crystal; space group; case; experiment; functional; remark; result
CuScS2; P3m1, no. 156; -; band gap = 2.05 eV (powder, diffuse reflection spectroscopy); HSE; -; calculated band gap 2.00 eV
Tl4OBr2; P21/m, no. 11; -; -; r²SCAN; -; magnetization M 0.00 μB/atom
AlB2-type yttrium diboride; -; -; -; isotropic Eliashberg theory in PBEsol; -; T_c (isotropic Migdal–Eliashberg) 0.4 K
LiCa2Ag2; Immm, no. 71; -; -; GGA-PBEsol; -; magnetization M 0.00 μB/atom
Co3RhN; Pm-3m, no. 221; -; -; r²SCAN; -; "maximum magnetic moment on an individual atom 1.79 Bohr magnetons; saturation magnetisation μ_0M_s 1.44 T; Fermi-level spin polarization magnitude 85 %; E(lowest non-FM order) − E(FM) 86 meV per magnetic atom"
AgMo6Se2S6; R-3, no. 148; -; -; r²SCAN; -; magnetization M 0.00 μB/atom
Pr3TiSb5; P63/mcm, no. 193; -; -; r2SCAN+rVV10; -; "mass per unit volume 7.38 g/cm³; E_hull (compound itself excluded from the hull) 25 meV/atom; Fermi-level density of states 0.35 per eV per atom"
brannerite-type magnesium metavanadate; -; -; -; r²SCAN; -; "mass per unit volume 3.65 g/cm³; E_hull (compound itself excluded from the hull) 13 meV/atom; E_coh 5.78 eV atom⁻¹"
Cs2CrSnBr6; P4/mmm, no. 123; -; -; HSE; -; calculated direct band gap 1.29 eV
Th7In9; I4/mmm, no. 139; -; -; GGA-PBE; -; "mass per unit volume 9.70 g/cm³; E_hull (compound itself excluded from the hull) 45 meV/atom; E_coh 4.33 eV atom⁻¹; Fermi-level density of states 1.04 per eV per atom"
ZnNbF6; Fm-3m; -; -; r²SCAN; the magnetic order is undecided; magnetization M 0.00 μB/atom
Cu3Au-type Mg3In; -; -; band gap = 0 eV (AuCu3 type, a metal, no gap); r²SCAN; -; calculated band gap 0.00 eV
brucite (magnesium dihydroxide); -; -; formation enthalpy = -924.54 kJ/mol (298.15 K); r2SCAN+rVV10; -; E_form -1.92 eV atom⁻¹
NaN; Immm, no. 71; -; -; r²SCAN; -; magnetization M 0.00 μB/atom
Sr2Mg7As6; P-3m1; -; -; r2SCAN+rVV10; -; mean atomic volume 23.5 Å³ per atom
inverse perovskite LiSrH3; Pm-3m; -; -; HSE; -; calculated band gap 2.78 eV
Cd(IO3)2; P21; -; -; r²SCAN; -; "maximum electromechanical coupling coefficient k_t² 38.9 %; d_33,max 72.0 pC/N; highest longitudinal piezoelectric stress constant 1.08 C/m2; largest thin-film transverse piezoelectric coefficient e31,f 0.56 C/m2; highest longitudinal piezoelectric g constant 697.7 mV m/N; hydrostatic charge constant (d_h) 51.4 pC/N"
potassium tetrabromopalladate; P4/mmm, no. 123; -; -; r²SCAN; -; average electron effective mass 0.77 m_e
Ba2CaB6O12; R-3, no. 148; -; -; HSE; -; magnetization M 0.00 μB/atom
Na2SiS3; Cmc21, no. 36; -; -; HSE; -; calculated band gap 4.19 eV
LiCa4B3O9; Cc, no. 9; -; -; a learned potential, harmonic, on a structure that the potential relaxed and DFT didn't; -; "frequency of the softest zone-centre optic mode with a machine-learning interatomic potential (negative when imaginary) 94 cm^-1; highest Γ-point phonon frequency without LO-TO splitting (machine-learning potential) 1356 cm^-1; minimum phonon frequency over cell-doubling q-points with a machine-learned interatomic potential (negative values denote imaginary frequencies) 52 cm^-1; frequency of the most unstable phonon mode with a machine-learned interatomic potential (negative, or 0 if all modes are stable) 0 cm^-1; MLIP maximum phonon frequency 1402 cm^-1; first moment of the normalised phonon DOS from a machine-learned potential 489 cm^-1"
NiAs-type MgTe; P63/mmc; -; "MgTe (F-43m): band gap = 3.6 eV; MgTe (phase not stated): band gap = 3.6 eV"; HSE; -; "calculated direct band gap 2.80 eV; calculated fundamental gap including spin–orbit effects 1.24 eV"
CaTe3; P4/mmm, no. 123; wavelength: 633, thickness: 10; -; GGA-PBEsol; -; "C* value in CIELAB colour space 34; α_sol (flat surface) 19 %; luminous transmittance in daylight (10 nm film) 73 %; width of the photon-energy interval showing hyperbolic behaviour 0.00 eV; polarised reflectance contrast ΔR at 633 nm 8 points"
NaAsF6; I4/m; -; -; r2SCAN, of the electrons alone, at long wavelengths; -; "refr. index 1.318; birefringence δ 0.002"